Simulation summary

| Formula | Symmetry | Case | Method | Result | measured |
|---|---|---|---|---|---|
| epsilon-InNi | P6/mmm | - | r²SCAN | net magnetization 0.00 Bohr magnetons per atom | - |
| K<sub>2</sub>NaSe<sub>8</sub>Ti<sub>3</sub> | R-3m | - | r²SCAN | ΔE<sub>f</sub> -1.26 eV per atom | - |
| GeS<sub>2</sub> | P4<sub>2</sub>/nmc | - | DD-r²SCANH with spin-orbit coupling | calculated bandgap energy 2.89 eV | GeS2 (phase not stated): band gap = 3.4 eV |
| tetragonal perovskite O<sub>3</sub>PbTi | - | - | r²SCAN+rVV10 | density ρ 7.96 g/cm³; decomposition energy ΔE<sub>d</sub> (compound minus competing phases) -40 meV per atom; atomization energy per atom 5.91 eV per atom | density = 7.9 g/cm³ (single crystal) |
| AsB<sub>4</sub>Li<sub>7</sub>O<sub>12</sub> | P2 | - | r²SCAN | net magnetization 0.00 Bohr magnetons per atom | - |
| BCo<sub>3</sub>Mn | Pm-3m | - | r²SCAN | max. atomic moment 3.86 Bohr magnetons; μ<sub>0M</sub> 1.48 T; unsigned degree of spin polarisation at E<sub>F</sub> 8 %; energy of the lowest non-ferromagnetic order relative to the ferromagnetic state 77 meV per magnetic atom | - |
| CoMnN<sub>3</sub>P | P2<sub>1</sub> | - | a test of r²SCAN+rVV10's magnetic order (no splitting calculated) | average altermagnetic spin splitting (HSE06) 0.000 eV | - |
| CsF<sub>6</sub>Sb | R-3 | - | GW (G0W0 from r²SCAN) | calculated bandgap energy 10.59 eV | - |
| BiISe | P3m1 | - | HSE06+D3 | average volume per atom 32.4 Å³ per atom | BiISe (Pnma): volume = 32.34 Å³/atom (293 K, diffraction) |
| BaCN<sub>2</sub> | I4/mcm | - | HSE06 | net magnetization 0.00 Bohr magnetons per atom | - |
| AgS<sub>2</sub>Sb | C2 | - | r²SCAN+rVV10 | net magnetization 0.00 Bohr magnetons per atom | - |
| LiNi<sub>2</sub>O<sub>4</sub> | Imma | - | r²SCAN | density ρ 4.85 g/cm³; decomposition energy ΔE<sub>d</sub> (compound minus competing phases) -44 meV per atom; atomization energy per atom 4.52 eV per atom | - |
| BiClO<sub>2</sub>Sr | Cmcm | - | r²SCAN+U | density ρ 6.03 g/cm³; decomposition energy ΔE<sub>d</sub> (compound minus competing phases) -53 meV per atom | - |
| KSi2O4Cl | C2/m | - | r²SCAN+rVV10 | density ρ 2.02 g/cm³; decomposition energy ΔE<sub>d</sub> (compound minus competing phases) 63 meV per atom; atomization energy per atom 5.71 eV per atom | - |
| La<sub>3</sub>N<sub>6</sub>Ta<sub>2</sub> | I4/mmm | - | PBE | net magnetization 0.00 Bohr magnetons per atom | - |
| BCo | Pnma | compare: elements | LDA | volume V calculated within the local density approximation (LDA) 7.33 Å³ per atom; energy of formation ΔE<sub>f</sub> (DFT-LDA) -0.517 eV per atom | volume = 7.86 Å³/atom (diffraction) |